DFT results

[r2SCAN+U] MnV3O4 in I4/mmm, tetragonal: calculated least direct gap = 1.96 eV
[HSE06 hybrid DFT] sodium oxide in P4/nmm, tetragonal: calculated least direct gap = 3.25 eV
[r2SCAN+D4] yttrium oxychloride in Pmmn, orthorhombic: calculated least direct gap = 5.57 eV
[HSE06 hybrid DFT] Cu2ZnTiS4 in Pmn21, orthorhombic: calculated least direct gap = 1.91 eV
[DFT (PBE)] Cs3CuSe2 in R-3c: calculated least direct gap = 1.66 eV
[HSE06 hybrid DFT] K2PdS6 in P42/m: calculated least direct gap = 2.33 eV
[HSE06 hybrid DFT] YBiSe3 in Pnma, orthorhombic: calculated least direct gap = 1.80 eV
[DFT (PBE)] lead iodide in C2/m, monoclinic: calculated least direct gap = 1.36 eV; vs experiment: PbI2 (P-3m1): band gap = 2.3 eV
[r2SCAN+U] CrVO3F in Amm2: calculated least direct gap = 1.03 eV
[HSE06 hybrid DFT] YAcO2Cl2 in Imma: calculated least direct gap = 6.30 eV
[HSE06 hybrid DFT] CsNbI3 in P63/mmc, hexagonal: calculated least direct gap = 2.37 eV, density = 4.89 g/cm³
[r2SCAN meta-GGA] RbCaZr2F11 in Cm, monoclinic: calculated least direct gap = 6.74 eV
[HSE06 hybrid DFT] LuAl(HF2)3F3 in R3, rhombohedral: calculated least direct gap = 9.96 eV
[HSE06 hybrid DFT] Rb2MoS3 in Cmcm, orthorhombic: calculated least direct gap = 1.27 eV
[HSE06 hybrid DFT] AgPbSF in P4bm: calculated least direct gap = 2.59 eV
[HSE06 hybrid DFT] HfTi2N3Cl3 in Aea2: calculated least direct gap = 2.02 eV
[HSE06 hybrid DFT] Sr2SnTe3 in Pmn21: calculated least direct gap = 1.17 eV
[HSE06 hybrid DFT] Na5Ni3F18 in C2: calculated least direct gap = 2.54 eV, density = 2.93 g/cm³
[HSE06 hybrid DFT] BaPbGa2S6 in P1, triclinic: calculated least direct gap = 2.23 eV
[HSE06 hybrid DFT] CsCuMg2Se3 in P42/mmc, tetragonal: calculated least direct gap = 1.75 eV, density = 4.19 g/cm³, energy above competing phases = 92 meV/atom
[HSE06 hybrid DFT] hexagonal molybdenum ditelluride: calculated least direct gap = 1.41 eV; vs experiment: smallest direct gap = 1.06 eV (roughly, as the A exciton's energy, at an unstated temperature, by spectroscopic ellipsometry, on exfoliated multilayer flakes)
[r2SCAN+rVV10] Sn2WO3F4 in P-1, no spin: calculated least direct gap = 1.19 eV
[r2SCAN+U] CsMo3O9 in C2/m: calculated least direct gap = 0.90 eV
[HSE06 hybrid DFT] CsLa4Sb3Se2 in R3m, rhombohedral: calculated least direct gap = 1.00 eV, density = 5.61 g/cm³, energy above competing phases = 19 meV/atom